DFT results

* δ′-NbN (P63/mmc): revPBE density of electronic states g(E) within roughly 0.4 eV on either side of the Fermi level 0.213 states/eV per atom
* ordered ScAl<sub>0.5</sub>Ga<sub>1.5</sub>As<sub>3</sub> (P31m, no. 157): DFT-PBEsol calculated density 4.371 g cm⁻³, average distance from each atom to its closest neighbor 2.479 Å, a 7.100 Å, c 6.749 Å, mean Al–neighbor distance (4 nearest neighbors) 2.446 Å, mean Sc–neighbor distance (4 nearest neighbors) 2.598 Å
* MnCl<sub>3</sub> (P3<sub>2</sub>12, no. 153): hybrid DFT (HSE06) (remark: not the ground state) maximum local spin moment 3.743 μB
* ordered Hf<sub>0.5</sub>ZrTi<sub>0.5</sub>N(010) slab (Amm2, no. 38), 3.8 Å film: DFT-PBEsol electron work function 3.59 eV
* VNi<sub>2</sub>, (010) slab, about 7 Å thick: AM05 density of electronic states g(E) within roughly 0.2 eV on either side of the Fermi level 1.303 states/eV per atom
* MnGaGe(100) slab (P4/nmm, no. 129), 7.9 Å film: DFT-PBEsol electron work function 4.52 eV
* ordered Al<sub>2</sub>Ge<sub>0.5</sub>Si<sub>0.5</sub>S<sub>5</sub> (Pmn2<sub>1</sub>, no. 31), neutral sulfur monovacancy (site 5 of 8), 32-atom cell, from the pure elements: PBE+D3 (remark: doubtful: it includes the strain energy of another functional's geometry) ΔE<sub>f</sub> 3.13 eV
* In<sub>3</sub>Se<sub>2</sub>S (Cm, no. 8), 2D form, 1 layer: rev-vdW-DF2 (remark: doubtful: it includes the strain energy of another functional's geometry) E<sub>form</sub> -0.49 eV/atom
* BaZnOS(100) slab (Cmcm, no. 63), 5.9 Å film: HSEsol theoretical electronic band gap 3.22 eV [measured: bulk BaZnOS (Cmcm): band gap = 3.9 eV (powder, diffuse reflectance)]
* Cu<sub>2</sub>TlSe<sub>2</sub>(100) slab (I4/mmm, no. 139), 7.6 Å film: BLYP density of electronic states g(E) within roughly 0.2 eV on either side of the Fermi level 0.547 states/eV per atom
* CaMgWMoO8 (I-4, #82): DFT-PBE electron effective mass m* 1.96 mₑ
* In<sub>2</sub>AlN<sub>3</sub> (Cmc2<sub>1</sub>, no. 36), neutral aluminum monovacancy, 24-atom cell: revPBE+D3(BJ) total spin moment per cell 2.975 μB, maximum local spin moment 0.722 μB
* CuPdSn8 (C222): BLYP density of electronic states g(E) within roughly 0.4 eV on either side of the Fermi level 0.474 states/eV per atom, mixing energy relative to CuSn<sub>4</sub> and PdSn<sub>4</sub> in the Ccce structure -1.766 meV/atom
* CuPt-ordered InAlP2 (R3m), Sn substituting for In, 1 in 7: DFT (r2SCAN) (remark: doubtful: it includes the strain energy of another functional's geometry) substitutional energy 1.57 eV
* B<sub>2</sub>AsSb(11-20) slab (R3m, no. 160), 7.1 Å film: DFT-PBE (remark: doubtful: it includes the strain energy of another functional's geometry) specific surface energy 1.17 J m-2
* rhombohedral Al<sub>4</sub>C<sub>3</sub>, neutral aluminum monovacancy (site 2 of 2), 28-atom cell: HSE03 (remark: doubtful) total spin moment per cell 0.250 μB, maximum local spin moment 0.045 μB
* BaSrHf2O6 (I-42m): MACE-MPA-0 (machine-learned potential) (remark: without LO-TO splitting) highest Γ-point phonon frequency 769 cm-1
* AlGa2As3 (Cmc21), (010) surface, 3.5 Å film: DFT (r2SCAN) average distance from each atom to its closest neighbor 2.395 Å, film thickness (nucleus to nucleus) 1.719 Å, minimum interatomic distance 2.394 Å
* Pt<sub>3</sub>NiGeSi<sub>3</sub> (Pm, no. 6), neutral silicon on the germanium site, 32-atom cell: DFT-PBE avg. 1NN radial relaxation around the defect (+ outward, − inward) -0.066 Å, largest displacement magnitude among host-lattice atoms 0.090 Å
* Cd<sub>2</sub>PCl(11-20) slab (R3m, no. 160), 10.8 Å film: DFT (r2SCAN) average distance from each atom to its closest neighbor 2.473 Å, film thickness (nucleus to nucleus) 9.358 Å, minimum interatomic distance 2.384 Å
* TiCrSb<sub>2</sub> (P-3m1, no. 164): DFT-PBEsol compression modulus 99 GPa
* α-cristobalite SiO<sub>2</sub>: DFT-PBE E<sub>form</sub> -2.70 eV/atom [measured: formation enthalpy = -215.95 kcal/mol (β-cristobalite, 298 K, low-temperature form, below 523 K)]
* Pd<sub>4</sub>Se(001) slab (P-42<sub>1</sub>c, no. 114), 11.3 Å film: r2SCAN+rVV10 density of electronic states g(E) within roughly 0.2 eV on either side of the Fermi level 0.594 states/eV per atom
* Mg4GeSiO8 (P3m1), Ag substituting for Mg (site 2 of 2), 25% Ag: DFT-PBE theoretical largest E<sub>g</sub> near the Fermi energy 2.253 eV, theoretical energy gap between occupied and unoccupied states 0.000 eV